Simulation summary

[SevenNet-l3i5 (machine-learned potential)] Cu₈Sb₃As (No. 99): lowest ω_opt(Γ) (< 0 if imaginary) = 25.44 cm⁻¹
[DFT (PBEsol)] strontium hafnium titanium oxide Sr₂HfTiO₆ (No. 123), -0.5% axial strain in the [100] direction: CBM effective mass = 0.62 m₀
[rigid-ion Morse (force field)] nickel oxide NiO (No. 166), biaxially strained by +1.5% in the (0001) plane: V/N = 9 Å³/atom; vs observed: unstrained NiO (Fm-3m): volume = 9.11 Å³/atom (diffraction)
[MACE-MPA-0 (machine-learned potential)] thallium gold phosphide TlAuP₂ (No. 160): V/N = 25 Å³/atom